Simulation summary

With DFT (PBE), we obtain for BaVO2S (Pmm2) (uniaxially strained by +2.25% along [010]) (remark: doubtful) a strain energy per atom of 2.176 meV/atom.

Calculations on Lu2MnPtO6 (P21/c) with DFT (r2SCAN) yield a net magnetic moment μ of 0.00 μB/atom.

Calculations on tantalum pentoxide (Cmmm) (biaxial ε∥ = +1.5%, (001) plane) with PET-MAD-S 1.6 (machine-learned potential) yield an average volume per atom of 14.2 Å3/atom. Experiment gives unstrained Ta2O5 (Pmmm) a volume of 12.73 Å³/atom (diffraction).

Calculations on Mo2Se3Te (P3m1) (biaxial ε∥ = -1.2%, (0001) plane) with PET-OMAD-S+D3(BJ) (machine-learned potential) yield a strain energy per atom of 3.830 meV/atom and an average in-plane stress (tensile positive) of -2.660 GPa.

With DFT (LDA), we obtain for Li6MgCl8 (Fm-3m) a compression modulus of 37 GPa.

Calculations on BaSrMg4P4 (P-3m1) with DFT (PBE) yield a formation energy per atom of -0.97 eV/atom.

With DFT (r2SCAN), we obtain for Mg2Sn3O5 (R3m) (remark: doubtful: it includes the strain energy of another functional's geometry) a formation energy per atom of -1.64 eV/atom.

Calculations on LaAu (Cmcm) (at 2 GPa) with WC yield a lowest ω_opt(Γ) (< 0 if imaginary) of 68.30 cm-1.

With DFT (PBE), we obtain for a sheet of TiVS4 a work function Φ of 5.56 eV.

With PET-OMAD-S (machine-learned potential), we obtain for SiGe2C (P-6m2) (remark: without LO-TO splitting) a highest phonon wavenumber at q = 0 (without LO–TO splitting) of 818 cm-1.

With MACE-MPA-0 (machine-learned potential), we obtain for WNbCSi (R3m) (+3.6% biaxial strain in the (0001) plane) a strain energy per atom of 20.88 meV/atom and an average in-plane stress (tensile positive) of 6.497 GPa.

With DFT (PBEsol), we obtain for Ag5Pb2O6 (P-31m) an average volume per atom of 15.0 Å3/atom. Experiment gives it a volume of 15.13 Å³/atom (diffraction).